First-principles data

Compound; Symmetry; System; Method; Remark; Result; measured
BaSrZnTeO6; #8; -; DFT (PBEsol); without LO-TO splitting; highest Γ-point phonon frequency 692 cm⁻¹; -
HfTa3Nb2C6; P3m1; -; AM05; -; density of states N(E) averaged over approximately EF ± 0.4 eV 0.306 states/eV per atom; -
trigonal barium disilicide; #164; under 4 GPa; hybrid DFT (HSE06); -; average volume per atom 23.8 Å³ per atom; BaSi2 (P-3m1) at ambient pressure: volume 25.20 Å³/atom (diffraction)
ordered Ba0.5Sr1.5MgSbAs; #8; -; DFT (r2SCAN); doubtful; "mean clamped-ion dielectric constant 8.179; isotropically averaged refractive index n(λ → ∞) 2.860"; -
La3CSb; #221; -; DFT (r2SCAN); -; ΔHf -0.74 eV per atom; -
CaWS4; #88; -; hybrid DFT (HSE06); -; calculated smallest direct gap 1.790 eV; -
SnPb3C2Ge2; Pmm2; -1.6% biaxial strain in the (001) plane; r²SCAN+SOC; -; "density of states N(E) averaged over approximately EF ± 0.2 eV 0.238 states/eV per atom; E(ε) − E(0) 3.719 meV/atom; average in-plane stress (σxx + σyy)/2 (tensile > 0) -1.569 GPa"; -
ordered Ba0.25Ca0.75O; #221; -; SevenNet-0 (machine-learned potential); -; average volume per atom 16.7 Å³ per atom; -
Na2CdCl4; Cmmm; -; r²SCAN+D4; without LO-TO splitting; highest Γ-point phonon frequency 224 cm⁻¹; -
CsPbInCl6; #149; -2.4% strain along [11-20], no Poisson relaxation; hybrid DFT (HSE06); without LO-TO splitting; highest Γ-point phonon frequency 265 cm⁻¹; -
ordered In0.5Al1.5NAs; #156; under 20 GPa; DFT (r2SCAN); -; lowest zone-centre optic mode frequency (negative when imaginary) 29.28 cm⁻¹; -
HfAuCuAl; F-43m; -; DFT (LDA); -; calculated bandgap energy 0.00 eV; -
zinc blende cadmium sulphide; #216; applied [001]–[110] shear of +4.5%; DFT (PBEsol); doubtful; ε(0) 9.9; unstrained CdS (wurtzite, zincblende): static permittivity 8.9 (300 K)
chalcopyrite CuBSe2; -; -4.5% strain along [001], no Poisson relaxation; PET-OMAD-S+D3(BJ) (machine-learned potential); -; "E(ε) − E(0) 14.35 meV/atom; tension-positive uniaxial stress -6.535 GPa"; -
YZrInGa; #216; -; DFT (r2SCAN); -; ΔHf -0.40 eV per atom; -
CsCl-type PdIn; -; +1.6% axial strain in the [110] direction; DFT (LDA); -; "density of states N(E) averaged over approximately EF ± 0.2 eV 0.342 states/eV per atom; average electron speed at the Fermi level 10.09 10⁵ m/s; E(ε) − E(0) 0.974 meV/atom; tension-positive uniaxial stress 1.616 GPa"; -